DFT results

When D019 Sc3In is calculated with HSE06 hybrid DFT, the θD is 367 K. As measured, it has a Debye temperature of 343 K (from elastic constants, sound velocity).

We ran r²SCANh on Er3Al5O12 (Ia-3d) and found that its θD is 646 K. In the lab, it shows a Debye temperature of 630 K.

When Nb3Ir (Pm-3n) is calculated with r²SCANh, the θD is 418 K. In the lab, it shows a Debye temperature of 409 K (A15).

We ran PBE0 on diamond-cubic Ge (Fd-3m) and found that its θD is 380 K. Experiment gives it a Debye temperature of 366 K.

When B1 RbI is calculated with HSE06 hybrid DFT, the θD is 109 K. As measured, RbI (Fm-3m) has a Debye temperature of 100.8 K (NaCl structure, from elastic constants).

When Ni (Fm-3m) is calculated with r²SCANh, the θD is 514 K. As measured, it has a Debye temperature of 456 K (bulk).

We ran r²SCAN0 on NaAlGe (P4/nmm) and found that its θD is 351 K.

We ran HSE06+D3 on gamma-Si3N4 (Fd-3m) and found that its θD is 1356 K. Experiment gives Si3N4 (phase not stated) a Debye temperature of 1150 K.

When MAX-phase Ti2AlN is calculated with r²SCAN0, the θD is 803 K. When Ti2AlN (P63/mmc) is measured, the Debye temperature is 740 K (211 MAX phase, from elastic constants).

We ran HSE06+D3 on pyrite FeS2 (Pa-3) and found that its θD is 759 K. Experiment gives it a Debye temperature of 645 K (from Debye-type fit to thermal expansion).

When fcc Ir (Fm-3m) is calculated with r²SCANh, the θD is 461 K. Measurements on Ir (Fm-3m) find a Debye temperature of 425 K (fcc, 0 K).

When bcc Mo is calculated with HSE06 hybrid DFT, the θD is 501 K. Experimentally, it has a Debye temperature of 450 K (low-temperature value).

We ran HSE06+D3 on ferroelectric LiTaO3 and found that its θD is 549 K. When it is measured, the Debye temperature is 452 K (single crystal, diffraction).

We ran HSE06 hybrid DFT on A15 V3Ir (Pm-3n) and found that its θD is 527 K. In experiments on it, the Debye temperature is 460 K (calorimetric, specific heat).

We ran r²SCAN0 on rock-salt KBr (Fm-3m) and found that its θD is 179 K. When it is measured, the Debye temperature is 177 K (rock salt).

We ran HSE06+D3 on cubic InP (F-43m) and found that its θD is 309 K. Experiment gives it a Debye temperature of 321 K (zincblende, 0 K).